Simulation summary

When scandium vanadium silicide (Sc3V2Si3) (P63/mcm) is calculated with DFT-r2SCAN, the volume per atom is 16.6 Å³/atom. Experiment gives C4H10Cl4MoO2 (Cc) a volume of 12.71 Å³/atom (100 K, diffraction). When C4H10Cl4MoO2 (Cc) is calculated with r²SCAN+rVV10, the volume per atom is 12.3 Å³/atom. When Na2Te2O7 (Imma) is calculated with DFT-r2SCAN, the volume per atom is 12.4 Å³/atom. When the Zn-Ga compound Zn8Ga (I4/mmm) is calculated with DFT-r2SCAN, the volume per atom is 14.7 Å³/atom. We ran DFT-r2SCAN on silver vanadium fluoride (AgVF6) (P42/mcm) and found that its volume per atom is 13.1 Å³/atom. When the Y-In compound Y3In (Pm-3m) is calculated with DFT-r2SCAN, the volume per atom is 29.0 Å³/atom. We ran r²SCAN+U on FeGa2GeO6 (C2/c) and found that its volume per atom is 10.7 Å³/atom. When Rb4KPd3F12 (Im-3m) is calculated with DFT-r2SCAN, the volume per atom is 16.8 Å³/atom. When the La-Ni-Cu compound La2NiCu2 (C2/m) is calculated with DFT-r2SCAN, the volume per atom is 21.9 Å³/atom. When the Pd-Cu-Ag compound Pd8CuAg2 (C2/m) is calculated with DFT-r2SCAN, the volume per atom is 15.1 Å³/atom. When the V-W-Mo compound V5W5Mo2 (C2/m) is calculated with DFT-r2SCAN, the volume per atom is 14.7 Å³/atom. We ran DFT-r2SCAN on the Ba-Sr compound Ba6Sr23 (Fm-3m) and found that its volume per atom is 62.3 Å³/atom. We ran DFT-r2SCAN on the Y-Pd-Al compound YPd3Al9 (R32) and found that its volume per atom is 17.5 Å³/atom. We ran DFT-r2SCAN on the Fe-Ni-Ga compound FeNi12Ga3 (P4/mmm) and found that its volume per atom is 11.0 Å³/atom. We ran r²SCAN+U on magnesium nickel cobalt oxide (MgNiCo3O8) (R-3m) and found that its volume per atom is 10.5 Å³/atom. We ran r²SCAN+U on TlNiCo3O8 (C2/m) and found that its volume per atom is 11.6 Å³/atom.